Formula & Symmetry & Case & experimental value & Functional & Remark & Result \\
\hline
NiAs-type AlP & - & at 2 GPa, starting from the NiAs-type structure & - & GFN1-xTB (tight binding) & - & volume 17.2 Å³/atom \\
PtAu₄ & No. 71 & - & - & GGA-PBEsol & - & density of states within about 0.2 eV of the Fermi level 0.362 states/eV per atom \\
LiBiO3 & R3c & on the lattice of LiNbO3 & - & DFT-LDA & without LO-TO splitting & top optical phonon 649 cm-1 \\
GaAs & - & at the lattice parameters of AlAs & unstrained GaAs (sphalerite, F-43m): band gap 1.42 eV (298 K) & GW (G0W0@PBE) & - & calculated band gap 0.66 eV \\
Li2CoMn3O8 & R3m & -1% biaxial strain in the (0001) plane & - & GGA-PBEsol & - & largest spin moment on one atom 2.347 μB; energy relative to the unstrained cell 2.014 meV/atom; mean in-plane stress, positive in tension -3.302 GPa \\
GeSi₂ & No. 44 & external pressure of 2 GPa & - & GGA-PBEsol & - & calculated smallest direct gap 0.900 eV \\
CsRbPdBr5Cl & Imm2 & - & - & GGA-PBEsol & doubtful & hole mass (harmonic mean over directions) 1.046 m_e \\
Ge2Si3C3Sn2 & R3m & -1% biaxial strain in the (0001) plane & - & DFT-LDA & doubtful: the k-mesh, or the interpolation on it, may be too coarse & density of states within about 0.2 eV of the Fermi level 0.090 states/eV per atom \\
BaSe & No. 225 & at the lattice parameters of SrSe & unstrained BaSe (cubic, Fm-3m): refractive index 2.268 (at 589 nm, 298 K); unstrained BaSe (rock-salt, Fm-3m): electronic permittivity 4.97 & r²SCAN & - & mean electronic relative permittivity 5.297; long-wavelength refractive index (mean over directions) 2.301; birefringence (extraordinary less ordinary index) 0.000 \\
cubic ZnS & - & -1.5% (110) biaxial strain & unstrained ZnS (sphalerite, F-43m): static permittivity 8.3 (at 10^12 Hz) & GGA-PBEsol & - & static permittivity 8.8 \\
TiSiO₄ & No. 216 & initially I-4 & - & GGA-PBEsol & - & density 1.880 g/cm³; mean distance to the nearest neighbour 1.655 Å; lattice constant a 7.908 Å; shortest distance from Ti to another atom 1.797 Å \\
SnO₂ & No. 180 & - & SnO2 (P42/mnm): volume 11.92 Å³/atom (diffraction) & DFT-LDA & - & volume 22.2 Å³/atom \\